Calculated properties

Q: What does SevenNet-l3i5 (machine-learned potential) give for ζ-Zn13Cr?
A: The volume is 14.9 Å³/atom.

Task: estimate the GGA-PBEsol result for tetragonal ZnNb [P4/mmm].
Answer: elastic constant C13 128.8 GPa, elastic constant C33 209.9 GPa, elastic constant C44 131.4 GPa, Drude plasma energy (mean over directions) 5.877 eV, Drude plasma energy (in the basal plane) 6.737 eV and Drude plasma energy (along c) 3.586 eV

Task: estimate the GGA-PBEsol result for hexagonal MoVN2 [P-6m2] ((0001) plane strained biaxially by -1%).
Answer: strain normal to the (0001) plane 0.540 %

Q: What does PET-MAD-S 1.6 (machine-learned potential) give for orthorhombic Hf2CN [Pmmn] ((100) plane strained biaxially by -1.6%)?
A: The volume is 11.8 Å³/atom.

Q: What does PET-OMat-S (machine-learned potential) give for orthorhombic Ba3B2As4 [P212121] (remark: without LO-TO splitting)?
A: The highest zone-center phonon frequency is 1007 cm-1.

Q: What does r²SCAN give for monoclinic TiHf2GeO8 [P2] (uniaxial [001] strain of +1.5%, laterally clamped)?
A: The mean distance to the nearest neighbour is 1.934 Å, the shortest distance from Hf to its first shell of neighbours is 2.039 Å and the longest distance from Hf to its first shell of neighbours is 2.117 Å.

Task: estimate the GGA-PBEsol result for LuFe2O4 [R-3m] (spins ferromagnetic).
Answer: density of states within about 0.2 eV of the Fermi level 0.503 states/eV per atom, spin polarisation near the Fermi level -90.12 % and largest spin moment on one atom 3.502 μB

Q: What does GGA-PBEsol give for tetragonal NbZr2HfO8 [P-4m2] ((110) plane strained biaxially by -1.5%)?
A: The volume is 10.6 Å³/atom.

Q: What does PBE+U give for monoclinic In3PdEuMg [P21/m]?
A: The net magnetic moment is 0.00 μB/atom.

Q: What does GGA-PBEsol give for tetragonal AlCu3Pd3Fe [P-4m2] ((001) plane strained biaxially by +2.4%)?
A: The density of states within about 0.2 eV of the Fermi level is 0.691 states/eV per atom, the spin polarisation near the Fermi level is -64.08 %, the largest spin moment on one atom is 3.112 μB, the energy relative to the unstrained cell is 8.518 meV/atom and the mean in-plane stress, positive in tension is 3.979 GPa.

Task: estimate the GGA-PBEsol result for cubic PdSi [F-43m].
Answer: formation energy -0.01 eV/atom
When PdSi (Pnma) is measured, the formation enthalpy is -57.8 kJ/mol, or -0.3 eV/atom.

Q: What does r2SCAN+rVV10 give for NbSiC2 [R3m]?
A: The density of states within about 0.2 eV of the Fermi level is 0.434 states/eV per atom and the mean Fermi velocity is 3.504 10⁵ m/s.

Q: What does PBE+D3(BJ) give for CdI2-type PtSe2 ((0001) plane strained biaxially by +1%)?
A: The density of states within about 0.2 eV of the Fermi level is 0.246 states/eV per atom, the energy relative to the unstrained cell is 2.363 meV/atom and the mean in-plane stress, positive in tension is 1.909 GPa.

Task: estimate the LDA result for hcp Mg (+1.5% uniaxial deformation along [11-20]) (remark: without LO-TO splitting).
Answer: highest zone-center phonon frequency 267 cm-1
As measured, unstrained Mg (hcp, P63/mmc) has a highest zone-centre phonon of 7.23 THz (290 K, Γ3+ mode, from force-constant fit to measured phonon data).

Task: estimate the MACE-MPA-0 (machine-learned potential) result for tetragonal CuGdSrO4 [I4mm].
Answer: bulk modulus 134 GPa

Task: estimate the GGA-PBEsol result for monoclinic Ni2PtHfSi4 [Pm].
Answer: volume 14.3 Å³/atom

Q: What does r2SCAN+rVV10 give for trigonal SnZr2Hf2S10 [P-3m1] ((0001) plane strained biaxially by +0.75%)?
A: The calculated band gap is 1.08 eV.

Q: What does PET-OMAD-S (machine-learned potential) give for trigonal ordered Ga0.5Al0.5As0.5Sb0.5 [P3m1] (-0.8% uniaxial deformation along [0001])?
A: The lowest optical phonon at the zone centre (negative if imaginary) is 51.91 cm⁻¹.

Q: What does r²SCAN give for tetragonal Ti2NbSr3O9 [P4/mmm] (remark: doubtful)?
A: The density of states within about 0.4 eV of the Fermi level is 0.184 states/eV per atom.

Q: What does rigid-ion Morse (force field) give for beta-quartz GeO2?
A: The volume is 17.1 Å³/atom.
As measured, GeO2 (P42/mnm) has a volume of 9.20 Å³/atom (diffraction).

Q: What does GGA-PBEsol give for VNbC2 [P-6m2]?
A: The bulk modulus is 314 GPa.

Task: estimate the LDA result for monoclinic Ta2Nb2AsBi3 [C2].
Answer: shortest distance from Bi to its first shell of neighbours 2.760 Å and longest distance from Bi to its first shell of neighbours 2.881 Å

Task: estimate the vdW-DF-cx result for trigonal CoRu2MnGe2 [P3m1].
Answer: calculated band gap 0.00 eV

Q: What does GGA-PBE give for orthorhombic NiCoFe [Imm2] (remark: doubtful: it includes the strain energy of another functional's geometry)?
A: The formation energy is 0.01 eV/atom.

Q: What does TPSS give for trigonal TiMg4SiO8 [P3m1]?
A: The calculated band gap is 4.65 eV.

Task: estimate the mBJ result for monoclinic ordered Mg1.5Zn1.5In2N4 [C2].
Answer: mean electron effective mass 0.15 m_e

Task: estimate the SevenNet-l3i5 (machine-learned potential) result for tetragonal NbBiSr2O6 [I4/m].
Answer: formation energy -2.41 eV/atom

Q: What does PET-MAD-S 1.6 (machine-learned potential) give for tetragonal ordered BaZr0.5Hf0.5O3 [P4/mmm]?
A: The bulk modulus is 158 GPa.

Task: estimate the RPBE result for tetragonal Al2ScLaO6 [P4/mmm] (remark: doubtful).
Answer: hole mass (harmonic mean over directions) 0.867 m_e

Q: What does LDA give for cubic PbBiCa6N2 [Fm-3m]?
A: The volume is 22.2 Å³/atom.

Q: What does r²SCAN give for cubic AuCo3 [Pm-3m]?
A: The elastic Debye temperature is 379.7 K.

Q: What does PET-OMAD-S (machine-learned potential) give for SiSn [Cm] (+2% biaxial strain in the (010) plane, other dimensions held)?
A: The energy relative to the unstrained cell is 8.413 meV/atom and the mean in-plane stress, positive in tension is 2.435 GPa.